Computed values

CuPt-ordered InGaP2 (R3m) | DFT-PBE | density 4.330 g/cm³ | mean distance to the nearest neighbour 2.434 Å | lattice constant a 4.053 Å | lattice constant c 19.93 Å | mean distance from the P site to its 4 nearest neighbours 2.487 Å
WTi<sub>3</sub>Se<sub>5</sub>Te<sub>3</sub> (P3m1, #156) | rVV10 | density 6.286 g/cm³ | mean distance to the nearest neighbour 2.667 Å | lattice constant a 3.563 Å | lattice constant c 26.55 Å | mean distance from the Ti site to its 6 nearest neighbours 2.671 Å
Sb<sub>4</sub>Ga<sub>3</sub>As<sub>7</sub> (R3m, #160) | DFT-PBE | density 4.792 g/cm³ | mean distance to the nearest neighbour 2.607 Å | lattice constant a 4.000 Å | lattice constant c 91.57 Å | mean distance from the Sb site to its 4 nearest neighbours 2.955 Å
MnPtS2 (P-3m1) | DFT-PBE (remark: not the ground state) | density 8.179 g/cm³ | mean distance to the nearest neighbour 2.503 Å | lattice constant a 3.603 Å | lattice constant c 5.674 Å | mean distance from the S site to its 6 nearest neighbours 2.518 Å
Y2ScAlN4 (Pmm2) | DFT-PBE | density 4.366 g/cm³ | mean distance to the nearest neighbour 2.103 Å | lattice constant a 3.678 Å | lattice constant b 4.754 Å | lattice constant c 6.651 Å | mean distance from the Sc site to its 3 nearest neighbours 2.099 Å
CsHgBr3 (I4/mcm), at 0.5 GPa | DFT-PBE | density 5.325 g/cm³ | mean distance to the nearest neighbour 3.012 Å | shortest distance from Hg to another atom 2.821 Å
KAuBrI (R3m, #160), at p = 1.5 GPa | DFT-PBE | density 5.626 g/cm³ | mean distance to the nearest neighbour 2.916 Å | mean distance from the Au site to its 6 nearest neighbours 3.205 Å
TiNbS<sub>4</sub> (I4<sub>1</sub>/a, #88) | DFT-PBEsol | density 4.077 g/cm³ | mean distance to the nearest neighbour 2.341 Å | lattice constant a 5.987 Å | lattice constant c 12.23 Å | shortest distance from Nb to another atom 2.521 Å
Sr<sub>2</sub>HfTiO<sub>6</sub> (P4/mcc, #124) | DFT-PBEsol | density 6.492 g/cm³ | mean distance to the nearest neighbour 2.106 Å | lattice constant a 5.598 Å | lattice constant c 8.123 Å
BaPbLaPO<sub>6</sub> (F-43m, #216), +3% biaxial strain parallel to (001) | DFT-PBEsol | density 7.234 g/cm³ | mean distance to the nearest neighbour 2.033 Å | shortest distance from P to its first shell of neighbours 1.701 Å | longest distance from P to its first shell of neighbours 1.778 Å | strain normal to the (001) plane -1.898 %
YScSi2O7 (C2/m), C2 order with 67% unlike pairs | DFT-r2SCAN | density 3.746 g/cm³ | mean distance to the nearest neighbour 1.724 Å | lattice constant a 10.37 Å | lattice constant b 8.662 Å | lattice constant c 6.724 Å | β of the conventional cell 117.6 °
fluorite CeO<sub>2</sub>, -1% biaxial strain parallel to (001) | DFT-PBEsol | density 7.370 g/cm³ | mean distance to the nearest neighbour 2.327 Å | shortest distance from O to its first shell of neighbours 2.327 Å | longest distance from O to its first shell of neighbours 2.327 Å | strain normal to the (001) plane 0.634 % [expt.: unstrained CeO2 (cubic, Fm-3m): density 7.3 g/cm³]
Cd<sub>4</sub>Mg<sub>2</sub>S<sub>5</sub>Te (P3m1, #156) | DFT-PBE | density 4.077 g/cm³ | mean distance to the nearest neighbour 2.541 Å | lattice constant a 4.225 Å | lattice constant c 20.71 Å | mean distance from the Mg site to its 4 nearest neighbours 2.585 Å
AgAlPt2F12 (P-1, #2) | DFT-r2SCAN | density 5.978 g/cm³ | mean distance to the nearest neighbour 1.895 Å | lattice constant a 4.881 Å | lattice constant b 5.298 Å | lattice constant c 9.441 Å | mean distance from the Ag site to its 6 nearest neighbours 2.327 Å
Sc<sub>2</sub>AgSnN<sub>4</sub> (P-6m2, #187) | DFT-PBEsol | density 5.662 g/cm³ | mean distance to the nearest neighbour 2.130 Å | lattice constant a 3.661 Å | lattice constant c 9.411 Å | mean distance from the Sn site to its 5 nearest neighbours 2.135 Å
As5P3O12 (P1) | PBE+D3(BJ) | density 3.653 g/cm³ | mean distance to the nearest neighbour 1.712 Å | lattice constant a 4.527 Å | lattice constant b 5.197 Å | lattice constant c 12.79 Å
FeB (Cmcm, #63) | DFT-PBE | density 6.916 g/cm³ | mean distance to the nearest neighbour 1.971 Å | lattice constant a 2.890 Å | lattice constant b 7.516 Å | lattice constant c 2.947 Å | mean distance from the Fe site to its 7 nearest neighbours 2.144 Å [expt.: a = 2.951, b = 7.564, c = 2.953 Å (powder, X-ray diffraction, on the paper's own axes); FeB (Pnma): density 6.75 g/cm³]
In<sub>2</sub>GaP<sub>3</sub> (P3m1, #156) | DFT-PBE | density 4.419 g/cm³ | mean distance to the nearest neighbour 2.479 Å | lattice constant a 4.109 Å | lattice constant c 10.08 Å | mean distance from the P site to its 4 nearest neighbours 2.519 Å
Ru<sub>2</sub>Cu (Fm-3m, #225) | DFT-PBEsol | density 10.16 g/cm³ | mean distance to the nearest neighbour 2.416 Å | lattice constant a 5.579 Å | mean distance from the Ru site to its 4 nearest neighbours 2.416 Å
Sn<sub>5</sub>OS<sub>4</sub> (I4/mmm, #139) | DFT-PBEsol | density 5.539 g/cm³ | mean distance to the nearest neighbour 2.669 Å | lattice constant a 3.983 Å | lattice constant c 27.89 Å | mean distance from the Sn site to its first shell of neighbours 2.772 Å
GaN (P6<sub>3</sub>/mmc, #194) | rev-vdW-DF2 | density 4.434 g/cm³ | mean distance to the nearest neighbour 1.851 Å | lattice constant a 3.206 Å | mean distance from the Ga site to its 3 nearest neighbours 1.851 Å [expt.: GaN (P63mc): density 6.1 g/cm³ (298 K)]
Sn<sub>2</sub>SSe (Pmn2<sub>1</sub>, #31) | rev-vdW-DF2 | density 5.578 g/cm³ | mean distance to the nearest neighbour 2.716 Å | lattice constant a 4.109 Å | lattice constant b 11.46 Å | lattice constant c 4.406 Å | mean distance from the Sn site to its 3 nearest neighbours 2.746 Å
Ti<sub>2</sub>VPt (Fm-3m, #225) | DFT-PBEsol | density 9.693 g/cm³ | mean distance to the nearest neighbour 2.669 Å | lattice constant a 6.164 Å | mean distance from the V site to its 8 nearest neighbours 2.669 Å
cubic perovskite RbMgF<sub>3</sub> (Pm-3m, #221) | DFT-PBEsol | density 4.137 g/cm³ | mean distance to the nearest neighbour 2.198 Å | lattice constant a 4.060 Å | mean distance from the Mg site to its 6 nearest neighbours 2.030 Å
NaAg<sub>3</sub>I<sub>4</sub> (P-43m, #215), -1.5% biaxial strain parallel to (001) | DFT-PBEsol | density 4.963 g/cm³ | mean distance to the nearest neighbour 2.830 Å | shortest distance from Na to its first shell of neighbours 3.003 Å | longest distance from Na to its first shell of neighbours 3.003 Å | strain normal to the (001) plane 2.443 %
Sb<sub>2</sub>Ga<sub>2</sub>PAs<sub>3</sub> (R3m, #160) | DFT-PBEsol | density 5.050 g/cm³ | mean distance to the nearest neighbour 2.519 Å | lattice constant a 3.951 Å | lattice constant c 46.60 Å | mean distance from the Sb site to its 4 nearest neighbours 2.785 Å
Ga<sub>3</sub>B<sub>3</sub>N<sub>4</sub>As<sub>2</sub> (P3m1, #156) | rev-vdW-DF2 | density 4.947 g/cm³ | mean distance to the nearest neighbour 1.923 Å | lattice constant a 2.774 Å | lattice constant c 22.53 Å | mean distance from the As site to its first shell of neighbours 2.836 Å
CdHg<sub>2</sub>Te<sub>3</sub> (P3m1, #156) | DFT-PBEsol (remark: doubtful) | density 7.157 g/cm³
GaAlAs<sub>2</sub> (P3m1, #156) | DFT-r2SCAN | density 4.483 g/cm³ | mean distance to the nearest neighbour 2.454 Å | lattice constant a 4.001 Å | lattice constant c 26.35 Å | mean distance from the As site to its 4 nearest neighbours 2.457 Å
SiSn (R3m, #160) | DFT-PBEsol | density 4.530 g/cm³ | mean distance to the nearest neighbour 2.593 Å | lattice constant a 4.234 Å | lattice constant c 52.00 Å | mean distance from the Sn site to its 4 nearest neighbours 2.595 Å
Ca2Nb2O7 (Fd-3m), +1% biaxial strain in the (110) plane | DFT-PBEsol | density 4.396 g/cm³ | mean distance to the nearest neighbour 2.052 Å | shortest distance from Ca to its first shell of neighbours 2.257 Å | longest distance from Ca to its first shell of neighbours 2.269 Å | strain normal to the (110) plane -0.563 % [expt.: unstrained Ca2Nb2O7 (phase not stated): density 4.496 g/cm³ (from XRD lattice parameters)]
Sc<sub>2</sub>GeHfO<sub>7</sub> (Cm, #8) | DFT-r2SCAN | density 5.059 g/cm³ | mean distance to the nearest neighbour 1.876 Å | lattice constant b 8.789 Å | lattice constant c 5.233 Å | β of the conventional cell 101.7 ° | mean distance from the Hf site to its 4 nearest neighbours 1.955 Å